DFT results

BiGaPd2Ti2 (I-42d), (110) face, 4.3 Å film / PET-OMat-S (machine-learned potential) / surface energy 1.13 J/m^2
Al3As4B2In3Sb4 (C2) / PET-OMat-S (machine-learned potential) / G_VRH 29.69 GPa / Young's modulus (Voigt–Reuss–Hill average) 76.07 GPa / highest zone-center phonon frequency of the computed cell 490.2 cm⁻¹ / energy relative to the composition-weighted average of BAl3Sb2As2 and BIn3Sb2As2 in their Cmm2 forms 15.68 meV atom⁻¹ / Poisson's ratio (Hill) 0.281 / empirically predicted hardness HV 4.484 GPa
Bi2In6Ni (P-62m), (10-10) face, 20.6 Å film / r²SCAN+rVV10 (remark: doubtful) / density of states N(E) averaged over approximately EF ± 0.2 eV 0.420 states/eV per atom
ClI2Li3 (Imm2), Te replacing I (Te(I)), 1 in 10 / BLYP / cell spin magnetic moment 1 μB / max. atomic spin moment ms 0.391 μB
Ag2Na2Se4Th (C2/m) / PBEsol / atomic volume 24.2 Å3/atom
fergusonite lanthanum niobate, Na replacing La (Na(La)), 1 in 4 / HSE12s / theoretical largest eigenvalue gap in the neighborhood of the Fermi level 3.937 eV / theoretical highest occupied to lowest unoccupied eigenvalue gap 0.147 eV / cell spin magnetic moment 2 μB / max. atomic spin moment ms 0.508 μB [observed: undoped LaNbO4 (monoclinic fergusonite, C2/c): band gap 4.35 eV (powder, UV-vis diffuse reflectance)]
Hf2Te3Se3 (Pm) / rev-vdW-DF2 / energy relative to the composition-weighted average of HfTe3 and HfSe3 in their P-1 forms -7.076 meV atom⁻¹
CCrTi (R3m), neutral vacant C site (Va(C)), 36-atom cell, from the pure elements / MS1 (remark: doubtful: it includes the strain energy of another functional's geometry) / formation energy E_f 1.30 eV
hexagonal YH3O3 (P63/m), (0001) surface, 8.7 Å film / HSE06 / theoretical band gap 5.38 eV
Al2HfTa2 (P4/mbm), (100) face, 10.7 Å film / r2SCAN / average nearest-neighbor distance 2.650 Å / distance between the top and bottom atomic planes of the slab 9.266 Å / closest atom–atom distance 2.536 Å
SrAu2AgGe (Imm2) / r2SCAN / a-axis lattice constant 4.470 Å / length of lattice vector b 4.553 Å / unit cell dimension c 10.88 Å / volumetric mass density 9.925 g/cc / average nearest-neighbor distance 2.701 Å / closest atom–atom distance 2.497 Å
AgF2Rb (R-3m), (10-10) face, 11.8 Å film / HSEsol+SOC / theoretical band gap 2.31 eV
MgO2Sn (Pmm2), nanosheet, 1 layer / r²SCAN+rVV10 / theoretical Eg (direct) 2.738 eV
MgO4SnZn (Cm), F replacing O (F(O)) (site 5 of 6), 1 in 16 / HSE06 (remark: doubtful) / theoretical largest eigenvalue gap in the neighborhood of the Fermi level 1.158 eV
CuIn3La3Pd2 (P-62m), (10-10) face, 19.7 Å film / PBEsol / workfunction 2.82 eV
Cu7Ir (Fm-3m), neutral Cu-on-Ir antisite defect (Cu(Ir)), 32-atom cell / r²SCAN+SOC / density of states N(E) averaged over approximately EF ± 0.4 eV 0.417 states/eV per atom
Au2Pd5Te (I4/mmm), (100) face, 4.1 Å film / PBEsol / theoretical band gap 0.00 eV
B2Co5Si (Fmmm) / HSE06 (remark: doubtful: the cells may be in different spin or electronic states, so their differences needn't come from the stated change) / density of states N(E) averaged over approximately EF ± 0.4 eV 0.204 states/eV per atom / near-EF spin polarization -10.73 % / max. atomic spin moment ms 1.551 μB
IrLaZn (P-6m2), (11-20) face, 6.5 Å film / PET-OMat-S (machine-learned potential) / surface energy 1.02 J/m^2
CdHgO2 (Pmmn) / r²SCAN+D3(BJ) / heat of formation -0.78 eV/atom
CGe9 (R3m), (11-20) face, 5.8 Å film / PBEsol / density of states N(E) averaged over approximately EF ± 0.2 eV 0.257 states/eV per atom
chalcopyrite cadmium germanium arsenide, Sn replacing Cd (Sn(Cd)), 1 in 8 / LDA (remark: doubtful: it includes the strain energy of another functional's geometry) / substitution energy 0.96 eV
Hg7Se2Te5 (P1), vanadium replacing Hg (site 5 of 7), 1 in 14 / BEEF-vdW (remark: doubtful: the moment doesn't fit the electron count, so bands are partly filled on this k-mesh) / cell spin magnetic moment 2.777 μB / max. atomic spin moment ms 2.331 μB
In3Zr5 (Fmmm), (110) face, 10.2 Å film / PBEsol / surface energy 1.50 J/m^2
AsB4In4P2Sb5 (Fmm2) / PBEsol / atomic volume 22.5 Å3/atom
LaVO4 (lanthanum vanadate) (I4_1/a), (001) face, 8.9 Å film / HSE06 / theoretical Eg (direct) 4.567 eV
In4PdY5 (P4/mmm), (110) face, 5.0 Å film / r2SCAN / surface energy 0.93 J/m^2
Mg5NiO6 (C2/m), neutral O vacancy (site 1 of 2), 36-atom cell / PBEsol+DMFT / max. long-lived d moment (PM state) 1.899 μB / highest instantaneous on-site magnetic moment of the d electrons 1.926 μB
V2CuGa (P21/m) / MACE-MPA-0 (machine-learned potential) / G_VRH 48.89 GPa / Young's modulus (Voigt–Reuss–Hill average) 130.4 GPa / Poisson's ratio (Hill) 0.334 / longitudinal sound speed in the polycrystalline material 5.174 km s⁻¹ / shear sound speed (polycrystalline) 2.586 km s⁻¹ / elastic Debye temperature θD 364.1 K
Ni2PtTi2 (P4/mbm), (100) face, 10.1 Å film / r2SCAN / average nearest-neighbor distance 2.449 Å / distance between the top and bottom atomic planes of the slab 8.629 Å / closest atom–atom distance 2.359 Å
CoCu2Ni3 (P-3m1) / PBEsol / density of states N(E) averaged over approximately EF ± 0.4 eV 1.106 states/eV per atom / near-EF spin polarization -62.67 % / G_VRH 89.99 GPa / Young's modulus (Voigt–Reuss–Hill average) 235.6 GPa / second-order elastic constant C11 359.0 GPa / second-order elastic constant C12 143.9 GPa
Co4Ni2TaTi (Pmm2) / PET-OMat-S (machine-learned potential) / atomic volume 11.8 Å3/atom